rhombohedral LaAgNCl (R3m, rhombohedral), biaxially strained by +1% in the (0001) plane by DFT (PBEsol) => calculated Eg^dir 2.244 eV
orthorhombic Ge3Si2C (Imm2, orthorhombic), under uniaxial strain of -1.5% in the [001] direction by GFN1-xTB (tight binding) => volume per atom 19 A^3/atom
TiWAl6 (Cmmm) by EAM (force field) (remark: doubtful: it relaxed to a cell whose proportions differ from the given one's by over 8%; without LO-TO splitting) => top zone-centre optical mode 302 cm-1
LaNaO2 (R-3m) by B3LYP => calculated Eg^dir 3.821 eV
YB3O6 (Ibam), +2.4% biaxial strain in the (100) plane by HSE06@PBE => calculated Eg^dir 7.174 eV
orthorhombic ordered Cd0.5Zn0.5S0.5Se0.5 (Pmm2, orthorhombic) by PBEsol+SOC => calculated energy gap 0.7 eV [measured: Cd0.5Zn0.5S0.5Se0.5 (wurtzite, P63mc): band gap = 2.43 eV (film, 300 K, optical transmission)]
hexagonal ordered W0.5Mo0.5SSe (P-6m2, hexagonal), uniaxial ε_[1-100] = +2%, ε⊥ = 0 by PBE+D3(BJ) => frequency of the lowest Γ-point optical mode (negative values denote imaginary frequencies) 27.64 cm-1
MgHgS10 (C2/m) by DFT-LDA => formation energy from the elements -0.2 eV atom⁻¹
SrCaSn2O6 (Fm-3m) by r2SCAN meta-GGA => effective mass of electrons 0.23 mₑ
La2RuTiO6 (R-3) by MS2 => calculated Eg^dir 1.415 eV
tetragonal Nb2TaK3O9 (P4mm, tetragonal), uniaxial ε_[110] = +3%, ε⊥ = 0 by DFT (PBEsol) (remark: doubtful) => strain-induced change in total energy 11.11 meV per atom
Na2Al2SiPb (P4mm) by PET-OMat-S (machine-learned potential) => C44 15.58 GPa
WMoO6 (P4/mmm), at 7.5 GPa by DFT (PBE) (remark: doubtful) => density of states within about 0.2 eV of the Fermi energy 0.074 states/eV per atom
paraelectric SbSI (Pnma), +2.4% uniaxial strain along [010], other dimensions held by rev-vdW-DF2 => strain-induced change in total energy 2.982 meV per atom, tension-positive uniaxial stress 1.323 GPa
orthorhombic ordered Zr0.5Ti0.5Si (Pmc2_1, orthorhombic) by DFT-LDA => volume per atom 16 A^3/atom
NbVC (P3m1) by DFT (PBE) => formation energy from the elements -0.5 eV atom⁻¹